DFT results

At the r²SCAN+rVV10 level, CuGaAsCl [R3m] shows a density of states within about 0.2 eV of the Fermi level of 0.222 states/eV per atom.
According to DFT-PBEsol, CaHfAl5Sb5 [Cm] has a density of states within about 0.4 eV of the Fermi level of 0.430 states/eV per atom.
When unstrained CsPbBr1.5Cl1.5 (alloy, Pnma) is measured, the band gap is 2.6 eV (diffuse reflectance). At the DFT-PBEsol level, Cs2Pb2Cl3Br3 [Pmmm] (uniaxial ε_[010] = +2.4%, ε⊥ = 0) shows a calculated band gap of 1.42 eV.
According to DFT (r2SCAN), GeC3O8 [C2] (+3% isotropic strain within the (001) plane) has a volume of 9.2 Å³ per atom.